DFT results

Q: What does harmonic transition-state theory on r2SCAN+rVV10//rev-vdW-DF2 give for the reaction Al(C2H5)3* + ScCp2Cl* → Al(C2H5)3Cl* + ScCp2* on Al/Sc-terminated Al3Sc(111) (remark: the same calculation in rev-vdW-DF2 missed its lab check on barriers)?
A: The log10 of the forward reaction rate per site in s⁻¹ at unit coverages and 200 °C is 3.9, the log10 of the forward reaction rate per site in s⁻¹ at unit coverages and 300 °C is 5.5, the log10 of the forward reaction rate per site in s⁻¹ at unit coverages and 400 °C is 6.6 and the log10 of the backward rate constant in site⁻¹ s⁻¹ at 300 °C and unit coverages is 9.5.

Task: estimate the r²SCAN result for LaPtIn (P-62m).
Answer: unit cell dimension a 7.769 Å and c 4.136 Å
As measured, it has a = 7.699, c = 4.133 Å (hexagonal ZrNiAl-type, 300 K, powder XRD).

Q: What does LAK on r2SCAN geometries give for an O atom (bonded to 2 Ga and 1 Zn; 2.52 Å from the defect) at interstitial H (charge -1; as H on metal; nearest metals Ga at 1.6 Å, Zn at 2.1 Å, Ga at 2.7 Å, Ga at 3.1 Å and Ga at 3.2 Å) in amorphous In-Ga-Zn oxide (In:Ga:Zn = 1:2:1) (remark: such values missed their lab check; a learned potential made the glass; usually not the lowest form at this charge; includes a lasting rearrangement of the glass)?
A: The ¹⁷O NMR quadrupolar coupling parameter C_Q is 4.77 MHz.

Q: What does HSE06 on r2SCAN geometries give for an In atom (neighbours O at 2.08, 2.11, 2.14, 2.18 and 2.30 Å; nearest metal In at 3.21 Å; 2.23 Å from the defect) at an O vacancy (charge +1; the missing O was bonded to 4 In; nearest metals In at 1.9 Å, In at 2.2 Å, In at 2.2 Å, In at 2.7 Å and In at 4.0 Å) in amorphous In2O3 (remark: a learned potential made the glass; it may ionize in a larger cell; this form is never the stable one in HSE06)?
A: The s-channel spin population in the atom's projector augmented-wave sphere is 0.003 electrons, the l = 1 projected spin population in the atom's PAW augmentation sphere is 0.002 electrons and the atomic d spin population ρd within the PAW radius is 0.004 electrons.

Q: What does HSE06 give for a Cu dopant on a Ga site in monoclinic Ga2O3 (q = +1, S = 3/2, 6-fold coordinated Ga site with a mean O–Ga distance of 2.00 Å, approximate Cs symmetry)?
A: The total spin population on the Cu atoms is 1.08 electrons, the total spin population on the Ga atoms is -0.02 electrons and the total spin population on the O atoms is 1.94 electrons.

Task: estimate the HSE06-D3(BJ)//r2SCAN+rVV10 result for the etch step (*O)3SiCl + HF(g) + HF(g) → (*O)3SiF + HCl(g) + HF(g) (HF replacing Cl, with a second HF as the proton's relay) on (101) surface of α-cristobalite SiO2 with 4.9 chlorine atoms per square nanometer (simulation box with 1.63 nm² in-plane area).
Answer: lowest unoccupied orbital energy ε_LUMO of the slab relative to E_vac (post-step, any volatile product removed) -1.57 eV

Task: estimate the PBEsol ΔSCF on r2SCAN+rVV10 geometries result for a Cl atom (in C10H10ClHf; bonded to Hf, and to Hf of the surface) of the adsorbed product of the step O-H* + HfCp2Cl2 → O-Hf(C5H5)2Cl* + HCl on hydroxylated monoclinic HfO2(-111), with 2.3 terminal OH and 2.3 bridging OH per nm² (coverage 0.76 per nm²) (remark: its lab check passed, but had no case like this; the product may have lower forms).
Answer: Cl 2p3/2 XPS binding energy referred to the vacuum level of the surface before adsorption and calibrated to a single measured peak 204.12 eV

Q: What does a mean-field microkinetic model on r2SCAN+rVV10//rev-vdW-DF2 (worse than guessing on published processes) give for thermal atomic layer deposition of NbSi2 from NbF5, followed by SiHCl3 and then H2, on the Si-terminated NbSi2(10-12) surface (doses: 10 Pa for 2 s then 100 Pa for 10 s then 100 Pa for 10 s, with 5 s purges) (remark: this model missed its lab check; some by-products' volatility is assumed; saturation is unsure, as dense layers rebuild the surface; no growth of NbSi2; that may be false, as this functional puts deposition too far uphill; not yet steady)?
A: The net growth per cycle (GPC) of Nb at 200 °C is 0.00 atoms/nm² and the net growth per cycle (GPC) of Si at 200 °C is 0.00 atoms/nm².

Q: What does r2SCAN+rVV10 give for a freestanding (001)-oriented ZrO2 thin film 2 cation layers thick, cut from the ferroelectric orthorhombic Pca2_1 phase (2 adsorbed H2O per face in a 27 Å² cell, negative face given 1 H⁺ taken from the positive face, polar direction c) (remark: not checked against measurements; rough, as the bare film leaves this phase)?
A: The H2O adsorption energy per cell relative to the bare film (negative = favorable) is -5.808 eV.

Task: estimate the ωB97M-V//ωB97X-D3(BJ) result for the gas-phase dissociative electron attachment e⁻ + Sn(NMe2) → Sn + NMe2⁻ (remark: not checked against measurements; an atom's spin-orbit lowering may be too small).
Answer: 0 K thermochemical threshold energy 2.00 eV

Q: What does r2SCAN+rVV10 give for Hf(OiPr)4 adsorbed on amorphous Si3N4 with 4.3 NH2 and 4.3 NH per nm² (adsorbed as the whole molecule, 0.43 per square nanometre) (remark: partly dissociated, with a bond stretched by over 18%; one small patch, and a learned potential made the glass; the surface is metastable, as it has a lower form; a bond of the surface opens)?
A: The energy cost of deforming the surface to its adsorbed geometry is 2.48 eV, the adsorbate strain energy (distortion/interaction analysis) is 1.67 eV, the interaction energy (E_int) of the distorted fragments, adsorbate and surface is -6.13 eV and the adsorption energy contribution from nonlocal vdW correlation is -0.94 eV.

Q: What does HSE06 give for vacant O site near the boundary between non-crystalline Al2O3 and non-crystalline InGa3Zn2O8 (site in the amorphous Al2O3 film, 4.0 Å off interface 2, CN = 3 (Al)) (remark: one site in one model; this method missed its lab check)?
A: The isotropic Al-27 hyperfine coupling constant of the atom with the largest spin density, charge state +1 is 421.1 MHz.

Task: estimate the ωB97M-V//ωB97X-D3(BJ) result for the gas-phase dissociation Me2SO → CH3SO + CH3 (parent molecule: dimethyl sulfoxide) (remark: not checked against measurements).
Answer: bond dissociation energy at 0 K 2.23 eV

Q: What does HSE06 give for kingstonite (Rh3S4) (r2SCAN-relaxed structure, c < a < b)?
A: The ρλ product (constant mean free path, from the direction-averaged conductivity) is 76.2 ×10⁻¹⁶ Ω m².

Task: estimate the HSE06 at r2SCAN's lattice result for the vacancy–F complex (V_Ga–F_i) in wurtzite GaN (P63mc) (charge -2, Cs symmetry, local vibrational mode: the only one, mainly a stretch of N-F).
Answer: harmonic vibrational frequency 977 cm-1

Task: estimate the PBE0-D3(BJ) result for gaseous CH3CH(OH)CH2NCH2.
Answer: minimum C–H bond length 1.090 Å, longest C–H bond distance 1.10 Å, minimum C–N bond length 1.260 Å, longest C–N bond distance 1.44 Å, shortest C-C distance 1.510 Å and r_max(C–C) 1.52 Å

Task: estimate the rev-vdW-DF2 result for Cl/Al3Ti(110) adlayer system with atomic Cl on the Al termination (slab area 1.4 × 10⁻¹⁴ cm² per cell).
Answer: work function at a coverage of 0.7 per nm² 4.43 eV, layer-averaged Bader charge of the adsorbates at a surface density of 0.7 nm⁻² -0.88 e, work function at a coverage of 2.9 per nm² 4.71 eV, layer-averaged Bader charge of the adsorbates at a surface density of 2.9 nm⁻² -0.87 e, work function at a coverage of 4.3 per nm² 4.88 eV and layer-averaged Bader charge of the adsorbates at a surface density of 4.3 nm⁻² -0.86 e

Q: What does CCSD(T)//ωB97X-D3(BJ) give for the gas-phase dissociative electron attachment e⁻ + dmp → (CH3)2NCH2CH2CH⁻ + H (parent molecule: 3-dimethylaminopropyl radical) (remark: not checked against measurements)?
A: The 0 K thermochemical threshold energy is 3.94 eV.

Q: What does transition-state theory on optB88-vdW//r2SCAN+rVV10 give for the reaction SiH2I2 → SiH2I* + I* at a full inhibitor layer of aniline (bound by aniline → C6H6N* + ½ H2; 2.0 per nm²), less one molecule per cell, on bare W(110) (1.48 nm² cell, gas at 10 Pa) (remark: not checked against measurements; an upper limit; other bonds change too; with estimated vibrations)?
A: The log10 of the net rate per site in s⁻¹ at 250 °C, ignoring competing reactions is 4.1, the log10 of the net rate per site in s⁻¹ at 400 °C, ignoring competing reactions is 4.1 and the log10 of the net rate per site in s⁻¹ at 550 °C, ignoring competing reactions is 4.0.

Task: estimate the rev-vdW-DF2 result for H adatom on clean Ag(111) (0.87 adsorbates per nm²).
Answer: shortest adsorbate–surface H–Ag distance 1.92 Å

Task: estimate the HSE06 result for the O–O complex (O_C–O_C) in cubic diamond (C) (energetically preferred configuration in each charge state) (remark: the spin is unsure).
Answer: ΔEf (q = 0) at a hydrostatic volume change ΔV/V0 = -1.5% 263 meV, ΔEf (q = 0) at a hydrostatic volume change ΔV/V0 = +1.5% -262 meV, formation energy shift for q = 0 under -2% in-plane biaxial strain on (001), energetically preferred orientation 45 meV, formation energy shift for q = 0 under +2% in-plane biaxial strain on (001), energetically preferred orientation -912 meV, formation energy at -1% strain under [110] uniaxial stress relative to the unstrained crystal, charge state 0, energetically most favourable orientation -133 meV and formation energy at +1% strain under [110] uniaxial stress relative to the unstrained crystal, charge state 0, energetically most favourable orientation -284 meV

Task: estimate the r2SCAN+rVV10 result for a single Zn atom on free-standing graphene with a divacancy whose rim is decorated with one H on each of its 4 atoms (adatom at its binding site).
Answer: q_Bader(Zn) 0.03 e, Hirshfeld spin population of Zn, N↑ − N↓ 0.00 μ_B, M_tot 0 μ_B and shortest Zn–C interatomic distance 3.41 Å

Q: What does rev-vdW-DF2 give for single Rh atom on freestanding 1H-TaS2 monolayer with one S vacancy in the top S layer (adsorbed from above, 47-atom sheet supercell)?
A: The vacuum level on the atom's side minus Fermi level is 5.90 eV.

Task: estimate the ωB97M-V//ωB97X-D3(BJ) result for the gas-phase dissociation (COF)2⁻ → FCO⁻ (much stretched) + FCO (parent molecule: oxalyl fluoride) (remark: not checked against measurements).
Answer: reaction energy for dissociation at 0 K 2.80 eV